Compound & Space group & Case & Functional & Result & measured \\
\hline
orthorhombic Be1 F4 Ge1 & Pmn2$_{1}$ & - & PBEsol, for one domain at 0 K & magnitude of the longitudinal piezoelectric coefficient d$_{33}$ along c 15.4 pC/N & - \\
LiCaAs & Pnma & - & r²SCAN & hole effective mass in the heaviest direction 0.84 mₑ; VB1–VB2 splitting at the VBM 0.08 eV; minimum interband spacing to the next-higher band over near-edge electron states 0.00 eV; minimum splitting between the top two valence bands near the VBM 0.02 eV; energy separation between the CBM and the opposite-spin conduction band edge 0.00 eV; energy separation between the VBM and the opposite-spin valence band edge 0.00 eV & - \\
monoclinic Mo1 O12 Ti3 Y2 & P2$_{1}$/c & - & r²SCAN & heat of formation -3.28 eV atom⁻¹ & - \\
tetragonal perovskite lead(II) titanate & - & - & r2SCAN+rVV10 & computed minimum vertical gap between the valence and conduction bands 2.61 eV & - \\
hexagonal Pb1 Rh3 Sn2 & P6/mmm & - & r²SCAN & net magnetic moment μ 0.00 Bohr magnetons per atom & - \\
monoclinic Na1 Pb2 Sb1 Te4 & P2/m & - & HSE06 & computed minimum vertical gap between the valence and conduction bands 0.38 eV & - \\
trigonal Al6 Cu5 Ni1 & P-3m1 & compare: mixture & PBEsol against the same mixture & formation energy with respect to competing phases (PBEsol) 51 meV/atom & - \\
orthorhombic Al2 Dy1 La5 & Amm2 & - & r²SCAN & heat of formation -0.24 eV atom⁻¹ & - \\
monoclinic Cu1 Lu1 Te2 & P2$_{1}$/m & - & HSE06 & computed minimum vertical gap between the valence and conduction bands 1.16 eV & - \\
orthorhombic lithium bisulfide (LiHS) & Ama2 & - & r²SCAN & computed VBM–CBM gap 3.94 eV & - \\
orthorhombic Sn3 Sr1 Tl2 & Cmmm & - & r²SCAN & heat of formation -0.17 eV atom⁻¹ & - \\
hexagonal As1 Ca1 Cu1 & P6$_{3}$/mmc & - & HSE06 & computed minimum vertical gap between the valence and conduction bands 1.28 eV & - \\
rhombohedral Bi2 S4 Sn1 & R-3m & - & r²SCAN & atomic volume 26.5 Å³/atom & - \\
orthorhombic hafnium(IV) oxide (HfO$_{2}$) & Pbcn & - & r²SCAN & shear modulus of elasticity 83 GPa; modulus of elasticity in tension 217 GPa & HfO2 (P21/c): shear modulus = 109.2 GPa (powder, sonic resonance at room temperature); HfO2 (monoclinic, P21/c): Young's modulus = 246 GPa (ceramic, 298 K) \\
SbTeI & P3m1 & start: r²SCAN & G₀W₀@r2SCAN & lowest direct r2SCAN+G0W0 bandgap 1.36 eV; energy difference between the lowest direct and fundamental quasiparticle gaps (G₀W₀, r²SCAN starting point) 0.02 eV & - \\
tetragonal Ba3 O5 Sc2 Te1 & P4/mmm & - & r2SCAN with independent particles and G0W0's gap, where absorption reaches 1 per μm & absorption onset (α = 1 μm⁻¹) 3.73 eV & - \\